DFT results

With DFT (PBEsol), we obtain for AlCu$_{2}$Y (space group R$\bar{3}$m) a bulk modulus of 80 GPa. With DFT (PBEsol), we obtain for TiIn3 (space group I4/mmm) a bulk modulus of 84 GPa. With HSE06 hybrid DFT, we obtain for Ti$_{6}$N (space group Cmmm) a bulk modulus of 142 GPa. With PET-OMAD-S (machine-learned potential), we obtain for FeMg$_{2}$H$_{6}$ (space group Fm$\bar{3}$m) (at a pressure of 20 GPa) a bulk modulus of 146 GPa. Experiment gives FeMg2H6 (Fm-3m) a bulk modulus of 75.4 GPa (powder, high-pressure synchrotron X-ray diffraction). Calculations on AgPt$_{2}$Pd$_{2}$Eu (space group Imm2) with SevenNet-0 (machine-learned potential) yield a bulk modulus of 131 GPa. With DFT-LDA, we obtain for RbAuF6 (space group R-3m) a bulk modulus of 38 GPa. With DFT (PBEsol), we obtain for SrMn2C2 (space group I4/mmm) (remark: doubtful: it relaxed to a cell whose proportions differ from the given one's by over 8%) a bulk modulus of 115 GPa. With HSE06 hybrid DFT, we obtain for InPdZr$_{6}$ (space group Pm$\bar{3}$) a bulk modulus of 106 GPa. With DFT (PBEsol), we obtain for GaIn$_{4}$Sb$_{3}$Te$_{3}$ (space group Pmm2) a bulk modulus of 30 GPa. Calculations on CdAl2Te2Se2 (space group C2) with PET-OMat-S (machine-learned potential) yield a bulk modulus of 29 GPa. With PET-OMAD-S (machine-learned potential), we obtain for In3AlN2Sb2 (space group Cm) a bulk modulus of 63 GPa. Calculations on NbTiSb (space group I4/mmm) with HSE06 hybrid DFT yield a bulk modulus of 137 GPa. Calculations on InHf$_{3}$N (space group Pmmm) with PET-OMAD-S (machine-learned potential) yield a bulk modulus of 127 GPa. Calculations on ZnCdMgO$_{3}$ (space group P3m1) with MACE-MPA-0 (machine-learned potential) yield a bulk modulus of 103 GPa. With DFT (PBEsol), we obtain for WMoAgLaO$_{8}$ (space group I$\bar{4}$) a bulk modulus of 80 GPa. With PET-OMat-S (machine-learned potential), we obtain for NiMgP (space group I4/mmm) a bulk modulus of 107 GPa. With PET-OMAD-S (machine-learned potential), we obtain for BiCdP (space group I2$_{1}$2$_{1}$2$_{1}$) a bulk modulus of 37 GPa. Calculations on CaSn2 (space group Cmcm) with DFT (PBEsol) yield a bulk modulus of 45 GPa. Calculations on CaAs2 (space group P21/m) with PET-OMat-S (machine-learned potential) yield a bulk modulus of 45 GPa. Calculations on Pt4Pd6LiCu (space group I4/mmm) with DFT (PBEsol) yield a bulk modulus of 196 GPa. Calculations on Cu$_{3}$Sc$_{4}$ (space group R$\bar{3}$m) with DFT (PBEsol) yield a bulk modulus of 79 GPa. With PET-OMAD-S+D3(BJ) (machine-learned potential), we obtain for Ba6ZrSe8 (space group Fm-3m) a bulk modulus of 39 GPa. Calculations on ordered In$_{0.25}$Al$_{0.75}$P (space group Pm) with DFT (PBEsol) yield a bulk modulus of 81 GPa. Calculations on ordered SrHg$_{2}$Al$_{0.5}$In$_{0.5}$Si (space group C2) with DFT (PBEsol) yield a bulk modulus of 57 GPa. With EAM (force field), we obtain for Mo3Ni (space group Cmmm) (remark: doubtful: it relaxed to a cell whose proportions differ from the given one's by over 8%) a bulk modulus of 198 GPa. With PET-OMat-S (machine-learned potential), we obtain for Ni$_{2}$IrRu$_{3}$ (space group P3m1) a bulk modulus of 261 GPa. With DFT (PBEsol), we obtain for PdBa$_{2}$Se (space group R$\bar{3}$m) a bulk modulus of 36 GPa. Calculations on HfSc$_{2}$N$_{2}$ (space group Immm) with HSE06 hybrid DFT yield a bulk modulus of 171 GPa. Calculations on Al$_{4}$YSr (space group I$\bar{4}$m2) with SevenNet-0 (machine-learned potential) yield a bulk modulus of 51 GPa. Calculations on BeCd4S4Se (space group R3m) with MACE-MPA-0 (machine-learned potential) yield a bulk modulus of 53 GPa. Calculations on ZrWTi2Si4 (space group Pm) with PET-OMAD-S (machine-learned potential) yield a bulk modulus of 161 GPa. With DFT (PBEsol), we obtain for KAgCdS2 (space group P2/c) a bulk modulus of 21 GPa.